First-principles data

In the lab, OsO2 (P42/mnm) shows a resistivity of 15 μΩ cm (295 K) and a resistivity of 30.7 μΩ cm (295 K).
Q: What does PBEsol give for osmium dioxide (OsO2) in P4_2/mnm?
A: The resistivity from phonons at 300 K (in the basal plane) is 29.28 μΩ cm, the resistivity from phonons at 300 K (along c) is 33.85 μΩ cm, the electron-phonon coupling constant λ is 0.529 and the electrons' mean free path at 300 K is 6.621 nm.

Task: estimate the PBEsol result for ScSe in P63/mmc (on the lattice of ScTe).
Answer: resistivity from phonons at 300 K (in the basal plane) 120.8 μΩ cm, resistivity from phonons at 300 K (along c) 64.17 μΩ cm, electron-phonon coupling constant λ 0.649 and electrons' mean free path at 300 K 2.103 nm